DFT results

[MACE-MPA-0 (machine-learned potential)] TaNbFe (Imma): volume = 16.0 Å^3/atom
[PET-OMat-S (machine-learned potential)] Ga5N3P2 (R3m): formation energy from the elements = -0.25 eV/atom
[PET-OMAD-S (machine-learned potential)] Mg6SSe5 (C2/m): Hill-averaged shear modulus GH = 43.38 GPa, polycrystalline Young's modulus (Hill) = 106.5 GPa, Voigt-Reuss-Hill Poisson ratio ν_VRH = 0.227, longitudinal sound speed in the polycrystalline material = 5.530 km s⁻¹, isotropic aggregate VS = 3.286 km s⁻¹, Debye temperature from elastic wave velocities = 400.9 K
[PET-MAD-S 1.6 (machine-learned potential)] Ba2CaSnSe3S (Pm): wavenumber of the lowest-lying optical phonon at the Brillouin zone centre (negative if imaginary) = 24.30 cm-1
[PBEsol+SOC] Hf2TaVS4Se4 (C2/m): net magnetization = 0.15 μB per atom
[DFT-r2SCAN] TiO2(B) (remark: without LO-TO splitting): highest optical phonon frequency at Γ = 852 cm-1 [measured: TiO2 (C2/m): highest zone-centre phonon = 857 cm⁻¹ (nanostructure, Raman spectroscopy)]
[DFT-PBEsol] ZrTa2Mo (P4/mmm) (remark: without LO-TO splitting): highest optical phonon frequency at Γ = 212 cm-1
[DFT-PBEsol] ordered K0.5Rb1.5PdH2 (Amm2): bulk modulus = 17 GPa
[PET-MAD-S 1.6+D3(BJ) (machine-learned potential)] AgCuGa2Te3S (Cm), biaxial ε∥ = +3%, (001) plane: wavenumber of the lowest-lying optical phonon at the Brillouin zone centre (negative if imaginary) = 50.48 cm-1
[DFT-PBEsol] ReNi5 (P-62m) (remark: without LO-TO splitting): highest optical phonon frequency at Γ = 294 cm-1
[DFT-HSE06] RbK2LaCl6 (R3), +4.5% axial strain in the [0001] direction: calculated lowest direct band-gap energy E_dir = 6.675 eV
[DFT-PBEsol] ZnYScAl (F-43m): bulk modulus = 74 GPa
[optB88-vdW] Ga2SSe2 (Imm2): volume = 24.4 Å^3/atom
[DFT-r2SCAN] Y6CrIn2N3 (C2/m): net magnetization = 0.41 μB per atom
[DFT-r2SCAN] MgZrRuRh (P4mm): formation energy from the elements = -0.60 eV/atom
[DFT-PBEsol] Ca3La2 (R-3m), 4 GPa (remark: without LO-TO splitting): highest optical phonon frequency at Γ = 183 cm-1
[TM] LaRh2NiB (P4/mmm): DOS near EF (about ±0.2 eV) = 0.166 states/eV per atom
[DFT (LDA)] MoPd6Al (P4/mmm): DOS near EF (about ±0.2 eV) = 0.777 states/eV per atom, maximum spin magnetic moment on a single atom = 0.000 Bohr magnetons
[DFT-PBEsol] TiMo2 (Cmmm) (remark: without LO-TO splitting): highest optical phonon frequency at Γ = 282 cm-1
[DFT (LDA)] BaZrO3 (R-3c): volume = 14.3 Å^3/atom [measured: BaZrO3 (Pm-3m): volume = 14.73 Å³/atom (diffraction)]
[DFT-r2SCAN] CsRb2TlCl4 (P2/m): wavenumber of the lowest-lying optical phonon at the Brillouin zone centre (negative if imaginary) = 26.51 cm-1, average electronic part of the relative permittivity = 2.600, n∞ (orientational average) = 1.613
[DFT-PBEsol] 2H-Si0.5Ge0.5, 4 GPa: volume = 20.3 Å^3/atom
[DFT-r2SCAN] Bi2O2Te (I4/mmm): volume = 20.4 Å^3/atom
[DFT-PBEsol] Y3Au2In (P4/mmm), +2% biaxial strain parallel to (100), zero out-of-plane strain (remark: without LO-TO splitting): highest optical phonon frequency at Γ = 157 cm-1
[HSE12] OsRu3Se8 (R-3): calculated band gap = 1.28 eV
[DFT (LDA)] SiC2N4 (Pn-3m): volume = 20.8 Å^3/atom
[DFT-r2SCAN] Ta6O (C2/m), -1.2% biaxial strain in the (001) plane: lattice constant a = 4.819 Å, lattice parameter b = 9.527 Å, unit-cell edge length c = 4.929 Å, density = 16.25 g/cc, ⟨dNN⟩ = 2.165 Å, shortest center-to-vertex distance in the Ta coordination polyhedron = 2.055 Å
[DFT-HSE06] Ba2HgO2Cl2 (C2/m), using the Sr2HgO2Cl2 cell parameters: calculated band gap = 5.33 eV
[DFT (LDA)] Sc3In3BN7 (R3m): average electron effective mass = 0.34 m_0
[DFT (LDA)] dry ice (CO2), 4 GPa: volume = 10.4 Å^3/atom [measured: CO2 (Pa-3) at ambient pressure: volume = 14.82 Å³/atom (150 K, diffraction)]
[SevenNet-0 (machine-learned potential)] La2C (P4/mmm) (remark: without LO-TO splitting): highest optical phonon frequency at Γ = 188 cm-1
[DFT-r2SCAN] RbClF6 (R-3m), using the RbBrF6 cell parameters (remark: without LO-TO splitting): highest optical phonon frequency at Γ = 584 cm-1